Computed values

CuAu-ordered CuInSe2 by r2SCAN+rVV10 (remark: without LO-TO splitting) => highest phonon wavenumber at q = 0 (without LO–TO splitting) 212 cm⁻¹; vs measured: CuInSe2 (I-42d): highest zone-centre phonon = 212 cm⁻¹ (unpolarised far-infrared reflectivity)
BaSrMgAs2 (space group Cmc21), at 300 K by r2SCAN+rVV10 => phonon thermal conductivity 2.5 W/(m K), isotopically pure lattice thermal conductivity 2.5 W/(m K), lattice thermal conductivity including grain-boundary scattering (100 nm grains) 1.7 W/(m K), lattice thermal diffusivity α_L 1.9 mm²/s, isochoric heat capacity per unit volume 1.32 MJ/(m³ K), C_v-weighted anharmonic phonon linewidth as % of frequency 1.4
Li2PbO3 (space group C2/c) by r2SCAN meta-GGA => highest phonon frequency ω_max 681 cm⁻¹, highest zone-center longitudinal optical phonon frequency 681 cm⁻¹, average phonon frequency ⟨ω⟩ 296 cm⁻¹, T_D derived from the average phonon frequency 567 K, widest gap in the phonon density of states 0 cm⁻¹, E_ZPE 55.0 meV atom⁻¹
MgMnPt6 (space group P4/mmm) by GGA-PBEsol => electron-phonon mass enhancement parameter λ of minority-spin carriers 0.34, minority-spin transport electron-phonon coupling constant 0.34
Sr3Ga2As4 (space group C2/c), n-type conduction by r2SCAN + spin-orbit coupling (remark: The undoped crystal's own electrons and holes change the coefficient by 10 μV/K or more up to 10¹⁸ per cm³ at 900 K, and the second set's often at heavier doping and lower temperature too. Those values hang on the gap, and on giving electrons and holes the same relaxation time. r2SCAN usually makes a gap too narrow. HSE06 gives these bands a gap of 1.31 eV) => thermopower at 900 K for a doping level of 1e+18 cm⁻³ -648 μV/K, thermopower at 900 K for a doping level of 1e+19 cm⁻³ -479 μV/K, thermopower at 900 K for a doping level of 1e+20 cm⁻³ -291 μV/K, thermopower at 900 K for a doping level of 1e+21 cm⁻³ -136 μV/K
Gd3CuSnS7 (space group P63) by r2SCAN and HSE06 => ε_inf 6.67, ionic permittivity 8.43, index of refraction 2.58, birefringence 0.022, sub-bandgap reflectance 0.195, high-frequency polarizability α_∞ 40.9 Å³ per formula unit
Ge(SeO3)2 (space group P21/c) by r2SCAN meta-GGA => u_rms(Ge) along a at 298 K 0.066 angstrom, b-axis RMS displacement of Ge at 298 K 0.083 angstrom, rms displacement of Ge along c at 298 K 0.075 angstrom, u_rms(Se) along a at 298 K 0.076 angstrom, b-axis RMS displacement of Se at 298 K 0.088 angstrom, rms displacement of Se along c at 298 K 0.081 angstrom
Ag2HgSiSe2S2 (space group Fmm2) by r2SCAN + spin-orbit coupling (remark: The undoped crystal's own electrons and holes change the coefficient by 10 μV/K or more up to 10¹⁸ per cm³ at 600 K and up to 10¹⁹ at 900 K, and the second set's often at heavier doping and lower temperature too. Those values, of which some even have their sign reversed, hang on the gap, and on giving electrons and holes the same relaxation time. r2SCAN usually makes a gap too narrow. HSE06 gives these bands a gap of 1.08 eV) => S_undoped(300 K) with DOS scattering -746 μV/K, S_undoped(600 K) with DOS scattering -370 μV/K, S_undoped(900 K) with DOS scattering -245 μV/K
Ba2PdO3 (space group Immm), electrons by r2SCAN + spin-orbit coupling (remark: The undoped crystal's own electrons and holes change the coefficient by 10 μV/K or more up to 10¹⁸ per cm³ at 300 K, up to 10¹⁹ at 600 K and up to 10²⁰ at 900 K, and the second set's often at heavier doping and lower temperature too. Those values hang on the gap, and on giving electrons and holes the same relaxation time. r2SCAN usually makes a gap too narrow. HSE06 gives these bands a gap of 1.70 eV) => thermopower at 300 K for a doping level of 1e+18 cm⁻³ -505 μV/K, thermopower at 300 K for a doping level of 1e+19 cm⁻³ -332 μV/K, thermopower at 300 K for a doping level of 1e+20 cm⁻³ -155 μV/K, thermopower at 300 K for a doping level of 1e+21 cm⁻³ -46 μV/K
NaNpO2(CO3) (space group Pmn21) by r2SCAN and HSE06 => total (electronic + ionic) dielectric constant 6.7
BiS2 (space group P21), n-type conduction by HSE06 + spin-orbit coupling => thermopower at 300 K for a doping level of 1e+18 cm⁻³ -379 μV/K, thermopower at 300 K for a doping level of 1e+19 cm⁻³ -195 μV/K, thermopower at 300 K for a doping level of 1e+20 cm⁻³ -70 μV/K, thermopower at 300 K for a doping level of 1e+21 cm⁻³ -34 μV/K
ScGaS3 (space group Pnma) by r2SCAN meta-GGA => total (electronic + ionic) dielectric constant 10.1
Pr2SiO4(CN2) (space group P-1) by r2SCAN meta-GGA (remark: without LO-TO splitting) => highest phonon wavenumber at q = 0 (without LO–TO splitting) 2056 cm⁻¹
NiInGaF6 (space group P312), temp. 300 K by r2SCAN+U => phonon thermal conductivity 1.3 W/(m K), isotopically pure lattice thermal conductivity 1.3 W/(m K), lattice thermal conductivity including grain-boundary scattering (100 nm grains) 1.2 W/(m K), lattice thermal diffusivity α_L 0.56 mm²/s, isochoric heat capacity per unit volume 2.26 MJ/(m³ K), C_v-weighted anharmonic phonon linewidth as % of frequency 5.6
SrAg2SiSe4 (space group I222) by r2SCAN+rVV10 and r2SCAN => frequency of the strongest IR mode 405 cm⁻¹, integrated molar absorption coefficient of the strongest IR band 408 km/mol, total intensity of the IR-active modes 1639 km/mol, highest polar LO phonon frequency 428 cm⁻¹
CaMnP2O7 (space group P-1) by r2SCAN+U => Ca RMS displacement per axis at 298 K 0.098 angstrom, Mn RMS displacement per axis at 298 K 0.086 angstrom, P RMS displacement per axis at 298 K 0.073 angstrom, O RMS displacement per axis at 298 K 0.096 angstrom
Hg2ZnSe3 (space group Cc), n-type conduction by r2SCAN + spin-orbit coupling (remark: The undoped crystal's own electrons and holes change the coefficient by 10 μV/K or more up to 10¹⁸ per cm³ at 600 K and up to 10¹⁹ at 900 K, and the second set's often at heavier doping and lower temperature too. Those values hang on the gap, and on giving electrons and holes the same relaxation time. r2SCAN usually makes a gap too narrow. HSE06 gives these bands a gap of 0.47 eV) => thermopower at 300 K for a doping level of 1e+18 cm⁻³ -71 μV/K, thermopower at 300 K for a doping level of 1e+19 cm⁻³ -40 μV/K
MgRuO4 (space group Pnc2), temp. 300 K by r2SCAN meta-GGA => phonon thermal conductivity in the a direction inside one 100 nm grain 4.6 W/(m K), lattice thermal conductivity along the b axis within a single 100 nm grain 6.5 W/(m K), c-axis lattice thermal conductivity of a single 100 nm grain 8.4 W/(m K)
CuMnAsS4 (space group Imma), at 300 K by r2SCAN meta-GGA => cubic anharmonic force as a percentage of the harmonic force at classical thermal displacements 19, percent 4-phonon contribution to τ⁻¹ of heat-carrying phonons 9, percentage contribution of tunneling to thermal conductivity 11
GePN3 (space group P21), temp. 300 K by r2SCAN meta-GGA => phonon thermal conductivity 56 W/(m K), isotopically pure lattice thermal conductivity 59 W/(m K), lattice thermal conductivity including grain-boundary scattering (100 nm grains) 17 W/(m K), lattice thermal diffusivity α_L 27 mm²/s, isochoric heat capacity per unit volume 2.05 MJ/(m³ K), C_v-weighted anharmonic phonon linewidth as % of frequency 0.52
Ba3ZnB5O10(PO4) (space group Pmn21) by r2SCAN meta-GGA (remark: without LO-TO splitting) => highest phonon wavenumber at q = 0 (without LO–TO splitting) 1439 cm⁻¹
Y5ScN6 (space group C2/m) by r2SCAN + spin-orbit coupling (remark: The undoped crystal's own electrons and holes change the coefficient by 10 μV/K or more up to 10¹⁸ per cm³ at 600 K and up to 10¹⁹ at 900 K, and the second set's often at heavier doping and lower temperature too. Those values, of which some even have their sign reversed, hang on the gap, and on giving electrons and holes the same relaxation time. r2SCAN usually makes a gap too narrow. HSE06 gives these bands a gap of 1.05 eV) => electrical conductivity per relaxation time σ/τ of the undoped material in its most conductive direction at 300 K 0.00011 ×10¹⁸ per Ω m s, electrical conductivity per relaxation time σ/τ of the undoped material in its most conductive direction at 600 K 0.056 ×10¹⁸ per Ω m s, electrical conductivity per relaxation time σ/τ of the undoped material in its most conductive direction at 900 K 0.58 ×10¹⁸ per Ω m s, undoped electrical conductivity normalised by relaxation time τ (second principal axis, 300 K) 0.00011 ×10¹⁸ per Ω m s, undoped electrical conductivity normalised by relaxation time τ (second principal axis, 600 K) 0.055 ×10¹⁸ per Ω m s, undoped electrical conductivity normalised by relaxation time τ (second principal axis, 900 K) 0.57 ×10¹⁸ per Ω m s
BaHf(BO3)2 (space group R-3c), temp. 300 K by r2SCAN meta-GGA => wavenumber below which vibrational modes carry 50% of the heat current 66 cm⁻¹, wavenumber below which vibrational modes carry 90% of the heat current 229 cm⁻¹
Pr4NS3Cl3 (space group P63mc) by r2SCAN meta-GGA (remark: signs depend on the cell's orientation) => electro-optic coefficient r33 -4.56 pm/V, electro-optic coefficient r13 0.77 pm/V, electro-optic coefficient r51 0.22 pm/V